First-principles data

At the SCAN+rVV10 level, PdCoNi4 [Pmmm] shows a DOS near EF (about ±0.2 eV) of 0.979 states/eV per atom, an electron spin polarization in an energy window around EF of -71.31 % and a largest single-site spin moment (m_max) of 2.009 Bohr magnetons.
At the HSE06 level, InGaAlSb3 [Cm, no. 8] (-3% uniaxial strain along [001]) (remark: without LO-TO splitting) shows a highest-frequency Γ mode without LO–TO splitting of 313 cm^-1.
At the PET-OMat-S (machine-learned potential) level, AgInVF6 [F-43m, no. 216] shows a minimum optical phonon frequency ω_min at the Γ point (imaginary modes negative) of -27.22 cm^-1.
At the HSE06+D3 level, rhombohedral S shows an average volume per atom of 26.0 A^3/atom. Measurements on it find a volume of 23.56 Å³/atom (183 K, diffraction).
At the r2SCAN level, Zn2SnO4 [I-42d, no. 122] (at 2.5 GPa) shows a theoretical band gap of 1.33 eV.
According to r2SCAN, HfPd [P4/nmm, no. 129] (+1.5% biaxial strain in the (110) plane) has a unit-cell edge length a of 3.410 angstrom, a lattice parameter c of 6.372 angstrom, a density of 12.77 g/cm³, an average nearest-neighbor distance of 2.734 angstrom, a shortest Hf nearest-neighbour distance of 2.734 angstrom and a maximum first-shell bond length around hafnium of 3.410 angstrom.
At the HSE06 level, YGe2 [P6/mmm, no. 191] (on the lattice of YSi2) shows a theoretical band gap of 0.00 eV. When unstrained YGe2 (phase not stated) is measured, the band gap is 0 eV (a metal, no gap).
According to PBEsol, Pb4S3Te [Amm2, no. 38] has a formation energy of -0.47 eV/atom.
At the rVV10 level, C6H5FN2 [P-1, no. 2] shows a K0 of 14 GPa.
At the PET-OMat-S (machine-learned potential) level, VAg3 [Pm-3m] shows a longitudinal wave speed cL in a polycrystal of 3.786 km/s, a transverse sound velocity vt of the polycrystalline aggregate of 1.607 km/s and a Debye temperature from elastic constants of 207.9 K.
According to PET-MAD-S 1.6 (machine-learned potential), Y2ScInN4 [Pmmm] has a minimum optical phonon frequency ω_min at the Γ point (imaginary modes negative) of 83.36 cm^-1.
According to HSE06, C3Si [Pmma, no. 51] has a theoretical Eg (direct) of 1.720 eV.
At the r2SCAN level, HfPdMnGa [F-43m] shows an elastic tensor component C44 of 89.63 GPa, a polycrystalline Poisson's ratio ν (Hill average) of 0.304, a longitudinal wave speed cL in a polycrystal of 4.980 km/s, a transverse sound velocity vt of the polycrystalline aggregate of 2.644 km/s and a Debye temperature from elastic constants of 357.1 K.
According to LDA, In2GaBSb4 [I-42m, no. 121] has a theoretical band gap of 0.00 eV.
At the PET-OMat-S (machine-learned potential) level, Ga4B3N7 [R3m, no. 160] shows a K0 of 216 GPa.
According to HSE06, Bi2O2S [Pnnm, no. 58] (+0.5% biaxial strain in the (100) plane) has a theoretical Eg (direct) of 2.107 eV.
According to rev-vdW-DF2, Mg4Nb4FeRu3Ni4 [P-43m] has a DOS near EF (about ±0.4 eV) of 0.789 states/eV per atom.
According to PET-OMAD-S (machine-learned potential), CdZn4Te5 [R-3m, no. 166] has a K0 of 56 GPa.
At the SOGGA level, MgFeCl6 [R-3, no. 148] (spins ferromagnetic) shows a DOS near EF (about ±0.4 eV) of 0.477 states/eV per atom, an electron spin polarization in an energy window around EF of -86.29 % and a largest single-site spin moment (m_max) of 1.642 Bohr magnetons.
According to rVV10, C6H18B3Cl6N3Si3 [R3c, no. 161] has a K0 of 12 GPa.
At the PBEsol level, LiNbRuSi [F-43m, no. 216] shows a formation energy of -0.55 eV/atom.
According to PBEsol+SOC, ZrPt6Cu [P4/mmm, no. 123] (at 4 GPa) has a DOS near EF (about ±0.2 eV) of 0.861 states/eV per atom.
At the PBEsol level, SrCrO4 [Pnma] shows a median ħω of optical transitions of 5.980 eV.
According to SevenNet-0 (machine-learned potential), ScPt2Ga7 [I4/mmm, no. 139] has a formation energy of -0.56 eV/atom.